Simulation summary

Measurements on Al0.6Ga0.4N (alloy, wurtzite, P63mc) find a band gap of 4.72 eV (film, 295 K, optical transmission). At the HISS level, Al₃Ga₂N₅ in #12 shows a computed widest gap near the Fermi level of 4.542 eV and a computed gap between filled and empty levels of 4.542 eV.
According to hybrid DFT (HSE06), a neutral Br(Hg) center in HgAg₂Br₄ in #121 (cell size N_atoms = 35) has a computed widest gap near the Fermi level of 2.117 eV, a computed gap between filled and empty levels of 0.271 eV, a net spin moment of the cell of 1 μB and a largest spin moment on one atom of 0.113 μB.
In experiments on undoped GaP (zinc blende, F-43m), the band gap is 2.26 eV (indirect). At the HISS+SOC level, a Bi(P) center in cubic GaP (doped with 12.5% bismuth) shows a computed widest gap near the Fermi level of 1.104 eV and a computed gap between filled and empty levels of 1.104 eV.
At the DSH level, Bi₂SrO₄ in #12 shows a computed widest gap near the Fermi level of 4.521 eV and a computed gap between filled and empty levels of 4.521 eV.
According to TASK, Zn₂HgCdS₄ in #6 has a computed widest gap near the Fermi level of 2.031 eV and a computed gap between filled and empty levels of 2.031 eV.
According to DD-RSH-CAM, a neutral Vac(H) center (site 4 of 5) in Engel's salt (KMgH₉C₂O₁₀) (cell size N_atoms = 46) (remark: doubtful) has a computed widest gap near the Fermi level of 7.277 eV.
According to DFT-LDA, Hf substituting for Zr in ZrRhSb in F-43m (1 in 8) has a computed widest gap near the Fermi level of 1.187 eV and a computed gap between filled and empty levels of 1.187 eV.
At the DSH level, a neutral Vac(La) center in PbLa₂I₂ in #166 (cell size N_atoms = 35) (remark: doubtful) shows a computed widest gap near the Fermi level of 0.272 eV and a computed gap between filled and empty levels of 0.272 eV.
At the hybrid DFT (HSE06) level, PbCd5S6 in Pm shows a computed widest gap near the Fermi level of 2.142 eV and a computed gap between filled and empty levels of 2.142 eV.
According to hybrid DFT (HSE06), a neutral Vac(S) center in GaIn₃S₃Se₃ in #146 (cell size N_atoms = 40) has a computed widest gap near the Fermi level of 0.767 eV and a computed gap between filled and empty levels of 0.767 eV.
According to DFT (r2SCAN), a Se(Cl) center in WGdO₄Cl in #12 (on 1 of 4 sublattice sites) (remark: doubtful) has a computed widest gap near the Fermi level of 1.037 eV.
According to DFT (PBEsol), an As(P) center in Al₄N₃P in #6 (on 1 of 4 sublattice sites) has a computed widest gap near the Fermi level of 0.257 eV and a computed gap between filled and empty levels of 0.257 eV.
According to hybrid DFT (HSE06), a neutral Va(F) center in perovskite VKF₃ (cell size N_atoms = 40) (remark: not the ground state) has a computed widest gap near the Fermi level of 2.143 eV, a computed gap between filled and empty levels of 2.143 eV, a net spin moment of the cell of 25 μB and a largest spin moment on one atom of 2.483 μB.
According to hybrid DFT (HSE06), a neutral Sn(Hg) center in SnHgCu₂S₂Se₂ in #5 (cell size N_atoms = 32) has a computed widest gap near the Fermi level of 0.447 eV and a computed gap between filled and empty levels of 0.447 eV.
According to optB86b-vdW, Pd substituting for Ir in Ba3IrC3N3 in P63/m (1 in 4) has a computed widest gap near the Fermi level of 0.289 eV and a computed gap between filled and empty levels of 0.000 eV.
When SnGeS3 (P21/c) is measured, the band gap is 2.23 eV. According to hybrid DFT (HSE06), SnGeS₃ in #14 has a computed widest gap near the Fermi level of 2.170 eV and a computed gap between filled and empty levels of 2.170 eV.